C34H42N6NiS4 (P-1) by DD-r2SCANH -> theoretical minimum direct band gap 2.364 eV
Ba2In2O5 (Ima2), +1% uniaxial strain along [010] by DFT-LDA -> theoretical minimum direct band gap 0.906 eV; vs expt.: Ba2In2O5 (Ima2): optical gap 2.94 eV (at an unstated temperature, by diffuse reflectance spectroscopy, on a polycrystal)
Mg₇S₅SeTe (No. 160) by HSE06 hybrid DFT -> theoretical minimum direct band gap 2.220 eV
C₁₁H₇N (No. 4) by r2SCAN+D3(BJ) -> theoretical minimum direct band gap 2.828 eV
Zn₃Mg₃S₂Se₄ (No. 156), at 1 GPa by HSE06 hybrid DFT -> theoretical minimum direct band gap 2.919 eV, harmonic mean of the directional hole effective masses 0.469 m0
chalcopyrite ZnSiAs₂, +3.6% uniaxial strain along [001], other dimensions held by B3LYP -> theoretical minimum direct band gap 1.998 eV; vs expt.: unstrained ZnSiAs2 (I-42d): smallest direct gap 2.13 eV (300 K, A transition, electroreflectance)
Lu₄Sr₃O₉ (No. 146) by optB88-vdW -> theoretical minimum direct band gap 3.438 eV
MgBa₄O₅ (No. 87) by HSE06 hybrid DFT -> theoretical minimum direct band gap 3.674 eV, harmonic mean of the directional hole effective masses 0.949 m0
Sc₄TeSe₅ (No. 5), +3.6% uniaxial strain along [100] by HSE06 hybrid DFT -> theoretical minimum direct band gap 1.860 eV, harmonic mean of the directional hole effective masses 0.353 m0, E_strain 7.150 meV/atom, σ_uniaxial (tensile > 0) 2.568 GPa
Mg₄RbSb₃ (No. 123), +1% uniaxial strain along [001], other dimensions held by GGA-PBEsol -> theoretical minimum direct band gap 1.058 eV
SnTi₂Hf₂S₁₀ (No. 12), at 4 GPa by r2SCAN+D3(BJ) -> theoretical minimum direct band gap 0.549 eV
InTlK₄Cl₆ (No. 12), +1.5% biaxial strain in the (010) plane, other dimensions held by CAM-B3LYP -> theoretical minimum direct band gap 7.156 eV
alpha-PbO2-type SnO₂ (No. 60), +2.4% uniaxial strain along [001], other dimensions held by TASK -> theoretical minimum direct band gap 2.723 eV; vs expt.: SnO2 (Pbcn): band gap 3.74 eV (film, optical transmission)
AlLaO₃ (No. 11) by HSE06 hybrid DFT -> theoretical minimum direct band gap 5.913 eV, Voigt–Reuss–Hill shear modulus 62.88 GPa, Young's modulus E in the Hill approximation 161.8 GPa, ν_VRH 0.286, polycrystalline P-wave velocity 6.436 km/s, isotropic aggregate V_S 3.523 km/s; vs expt.: AlLaO3 (perovskite, R-3c): band gap 5.6 eV
AlBN2 (P3m1), +0.75% biaxial strain in the (0001) plane by GGA-PBEsol -> theoretical minimum direct band gap 4.923 eV
Nb₂Rb₃S₁₁ (No. 15), on the lattice of K3Nb2S11 by HSE06 hybrid DFT -> theoretical minimum direct band gap 2.387 eV